First-principles data

Calculations on Ca₂CdI₆ [P3̄1m] with mBEEF (remark: doubtful) yield a m_e* of 0.72 m_e.

With r2SCAN, we obtain for Mg₂ZnCdPt₂O₈ [Imm2] (-1% uniaxial deformation along [010]) a d_max from Mg to its first coordination shell of 2.141 angstrom and a mean lateral strain ε_lat of 0.366 %.

Calculations on KLiWO₄ [I4̄] with vdW-DF3-opt2 (remark: doubtful) yield a hole eff. mass (directional harmonic avg.) of 5.417 m_e.

With vdW-DF3-opt1, we obtain for Ti4AuAg [P4/mmm] a density of electronic states g(E) within roughly 0.2 eV on either side of the Fermi level of 0.621 states/eV per atom.

Calculations on Ga2BP3 [P3m1] (+2.4% uniaxial strain along [0001], other dimensions held) with B3LYP yield a computed band-gap energy of 2.13 eV.

With r2SCAN, we obtain for AuCuGa [P3m1] a formation energy of -0.03 eV atom⁻¹.

Calculations on In4N3As [Pmm2] with HSE12s yield a density of electronic states g(E) within roughly 0.2 eV on either side of the Fermi level of 0.076 states/eV per atom.

With PBEsol, we obtain for AlBAs₂ [P4̄m2] ((100) in-plane biaxial strain of -3%) an elastic strain energy of 23.00 meV per atom and an average in-plane stress (tensile positive) of -6.675 GPa.

Calculations on Sc₃NiCu₂ [Cmmm] (at p = 8 GPa) with CHGNet 0.3.0 (machine-learned potential) yield an atomic volume of 15.5 Å^3/atom.

With vdW-DF-C09, we obtain for GeS2 [Pnnm] an atomic volume of 21.2 Å^3/atom. In experiments on GeS2 (I-42d), the volume is 22.88 Å³/atom (diffraction).

Calculations on AlB2-type ZrB₂ (sheared by +4.5% between the [0001] and [11̄00] axes) with WC yield a density of electronic states g(E) within roughly 0.2 eV on either side of the Fermi level of 0.108 states/eV per atom.

With GLLB-SC, we obtain for Bi₄Te₃S₃ [Pmn2₁] (sheared by +1.5% between the [010] and [100] axes) a computed band-gap energy of 1.46 eV. Experimentally, unstrained Bi2Te1.5S1.5 (alloy, R-3m) has a band gap of 0.2 eV (ARPES at 10-80 K).

With r²SCAN+D3(BJ)-ATM, we obtain for CsLaS₂O₈ [P3̄m1] a static k value of 6.5.

Calculations on W3Ta [R-3m] with EAM (force field) yield an atomic volume of 16.3 Å^3/atom.

Calculations on Na₃TaS₄ [I4̄2m] with r2SCAN yield a static k value of 5.6.

Calculations on LiNbO3-type ZnGeO3 [R3c] with r2SCAN yield a static k value of 17.9.